Computed values

Task: estimate the PBE result for LiNbO3-type MgTiO3 (space group R3c).
Answer: harmonic mean of the directional hole effective masses 1.847 m_0

Q: What does PBE0@PBE give for an isolated sheet of AlBP2?
A: The calculated band gap is 3.01 eV.

Task: estimate the PBE+D3(BJ) result for ordered InSe0.5S0.5 (space group Pm, no. 6) (under biaxial strain of +1.2% in the (001) plane).
Answer: V/N 28.2 A^3/atom

Q: What does PBEsol+D3 give for GaAlP2 (space group Cm) (+2.4% uniaxial strain along [010], other dimensions held)?
A: The harmonic mean of the directional hole effective masses is 0.347 m_0.

Task: estimate the PBE result for Na2InBC2 (space group P-6m2).
Answer: N(E) within ~0.2 eV of E_F 0.228 states/eV per atom

Q: What does PBE+U give for olivine MgNiSiO4?
A: The lattice parameter a is 10.20 angstrom, the cell length b is 6.018 angstrom and the lattice constant c is 4.794 angstrom.

Q: What does r2SCAN give for Ca3HfTi2O9 (space group P-3m1, no. 164)?
A: The formation energy per atom is -3.48 eV per atom.

Q: What does r2SCAN give for YbMn2Sb2 (space group P-3m1, no. 164) (remark: 4f moments left out)?
A: The net magnetic moment μ is 0.00 Bohr magnetons per atom.

Task: estimate the PBE+U result for Mn4InO8 (space group P63mc).
Answer: calculated E_g sampled on the k-grid (possibly larger than the full-zone gap, set to 0 when less than 0.1 eV) 0.00 eV

Q: What does PBEsol give for MnPtNi6 (space group Pmm2, no. 25) (in the unit cell of MnCoNi6)?
A: The N(E) within ~0.2 eV of E_F is 1.401 states/eV per atom, the spin polarization near the Fermi level is -38.72 % and the maximum local spin moment is 3.078 μ_B.

Task: estimate the PBE+D3(BJ) result for AlB5P6 (space group P-62m).
Answer: harmonic mean of the directional hole effective masses 0.398 m_0

Task: estimate the PET-OMat-S (machine-learned potential) result for Cd3SnS2Te2 (space group P4/mmm, no. 123).
Answer: incompressibility 50 GPa

Task: estimate the r2SCAN result for Cd4Hg2SSe5 (space group P3m1, no. 156) (+1% [0001] uniaxial strain).
Answer: average strain perpendicular to the loading direction -0.316 %

Task: estimate the PBE result for cubic lanthanum ferrite (space group Pm-3m, no. 221).
Answer: net magnetic moment μ 0.61 Bohr magnetons per atom
In the lab, LaFeO3 (orthorhombic perovskite, Pnma) shows a saturation moment per atom of 0.0088 μB (single crystal, in a saturating field, weak ferromagnetic moment of canted antiferromagnet, bulk).

Task: estimate the r2SCAN+rVV10 result for Si5C7 (space group Amm2, no. 38) (under 1 GPa pressure).
Answer: calculated band gap 0.00 eV

Task: estimate the PBEsol result for a sheet of SnO.
Answer: EA 2.53 eV

Q: What does PBEsol give for alpha-aluminum hydride?
A: The CBM effective mass is 0.32 m_0.

Q: What does rev-vdW-DF2 give for Ge2SbAlTe5 (space group P3m1, no. 156) (under 0.5 GPa pressure)?
A: The relative volume change is -1.254 %.

Q: What does PBE give for VS (vanadium monosulfide) (space group R-3m, no. 166)?
A: The calculated density is 4.456 g/cm³, the average nearest-neighbour interatomic distance is 2.501 angstrom, the lattice parameter a is 3.680 angstrom, the lattice constant c is 7.913 angstrom and the average S-site bond length (6 nearest neighbors) is 2.501 angstrom.
Experiment gives VS (phase not stated) a density of 4.89 g/cm³ (specific gravity).

Q: What does SevenNet-0 (machine-learned potential) give for Ga3AlP4 (space group Pmm2) (+1.12% shear strain between [100] and [010])?
A: The strain energy E_s is 0.175 meV/atom and the shearing stress is 0.241 GPa.

Q: What does LDA give for RbLiCu2Te2 (space group P-3m1, no. 164)?
A: The harmonic mean of the directional hole effective masses is 0.192 m_0.

Task: estimate the PBEsol result for a sheet of Bi4SeTe5 (remark: doubtful: the k-points may have missed a band edge, or a crossing of bands).
Answer: VBM depth below vacuum 5.40 eV

Q: What does r2SCAN give for VReTe4 (space group P-6m2, no. 187) (under 0.5 GPa pressure)?
A: The N(E) within ~0.2 eV of E_F is 0.429 states/eV per atom, the spin polarization near the Fermi level is 79.36 % and the maximum local spin moment is 1.465 μ_B.

Q: What does rVV10 give for B2NP (space group P-6m2)?
A: The lattice parameter a is 2.928 angstrom, the lattice constant c is 6.852 angstrom, the calculated density is 2.174 g/cm³ and the average nearest-neighbour interatomic distance is 1.690 angstrom.

Task: estimate the PBEsol result for HfSnSi2O8 (space group I-4m2, no. 119).
Answer: CBM effective mass 0.41 m_0

Task: estimate the PBEsol result for ZrVN2 (space group P-6m2, no. 187).
Answer: N(E) within ~0.2 eV of E_F 0.509 states/eV per atom

Task: estimate the PET-OMat-S+D3(BJ) (machine-learned potential) result for TiSn3S7Se (space group P3m1, no. 156).
Answer: second-order elastic constant C44 6.68 GPa and Voigt-Reuss-Hill Poisson ratio ν_VRH 0.278

Task: estimate the PET-OMAD-S (machine-learned potential) result for Co2NiSi6 (space group Fmmm, no. 69).
Answer: V/N 12.6 A^3/atom

Q: What does PBE give for Cd3Zn3Se2Te4 (space group P3m1, no. 156) (+1% [1-100] uniaxial strain)?
A: The V/N is 30.6 A^3/atom.

Task: estimate the LDA result for NbTi3Si4 (space group Pmmm, no. 47) (under biaxial strain of +1.5% in the (100) plane).
Answer: N(E) within ~0.2 eV of E_F 0.568 states/eV per atom, strain energy E_s 4.440 meV/atom and mean in-plane stress (negative in compression) 3.256 GPa

Q: What does PBEsol give for CuFe (space group P-6m2, no. 187) (under biaxial strain of -3% in the (10-10) plane)?
A: The N(E) within ~0.2 eV of E_F is 0.759 states/eV per atom, the Fermi-surface average of v_F is 3.834 10⁵ m/s, the spin polarization near the Fermi level is -30.62 %, the maximum local spin moment is 2.233 μ_B, the strain energy E_s is 15.82 meV/atom and the mean in-plane stress (negative in compression) is -8.674 GPa.
In experiments on unstrained Fe0.5Cu0.5 (alloy, Fm-3m), the ordered moment is 2.35 μB (for Fe, low-temperature saturation magnetization).

Q: What does SCAN give for Zn3GeTe (space group Pmmm, no. 47)?
A: The N(E) within ~0.2 eV of E_F is 0.292 states/eV per atom.